compound; space group; case; theory; remark; result; experiment
IrCu2Al3; P4/mmm; neutral copper monovacancy (V_Cu), 24-atom supercell; r2SCAN+SOC; -; density of states within about 0.4 eV of the Fermi level 0.297 states/eV per atom; -
fcc nickel; -; -; HSE12s; doubtful: the cells may be in different spin or electronic states, so their differences needn't come from the stated change; "density of states within about 0.4 eV of the Fermi level 0.682 states/eV per atom; spin polarisation near the Fermi level -71.11 %; largest spin moment on one atom 1.047 μB"; ordered moment = 0.6 μB (for Ni, reduced to saturation at 0 K)
Sr2PtPd3Si4; C222; indium substitutional on palladium (In_Pd) (4-fold site), 1 of 9 replaced; DFT (PBEsol); -; density of states within about 0.4 eV of the Fermi level 0.447 states/eV per atom; -
Ba2MgAl7; P-4m2; neutral aluminum monovacancy (V_Al) (site 1 of 5), 30-atom supercell; DFT (PBEsol); -; density of states within about 0.4 eV of the Fermi level 0.408 states/eV per atom; -